Li2SnS3 (C2/c): calculated and measured properties

Volume: calculated: r2SCAN 18.25 Å³/atom; HSE06+D3 16.87 Å³/atom; r2SCANh 18.14 Å³/atom; r2SCAN+rVV10 17.96 Å³/atom | lab: 18.06 Å³/atom (296 K, diffraction)
Density: calculated: HSE06+D3 3.75 g/cm³; r2SCAN+rVV10 3.53 g/cm³; r2SCAN 3.47 g/cm³; r2SCANh 3.49 g/cm³ | lab: 3.507 g/cm³ (monoclinic, X-ray density)
Band gap: calculated: r2SCAN+rVV10 1.77 eV; r2SCAN 1.81 eV; r2SCANh 2.43 eV; an optimally tuned hybrid with spin-orbit coupling 2.75 eV; DD-RSH-CAM with spin-orbit coupling 2.76 eV; HSE06, with r2SCAN's spin-orbit correction 2.30 eV; HSE06+D3 2.31 eV; HSE06 2.30 eV | lab: 2.38 eV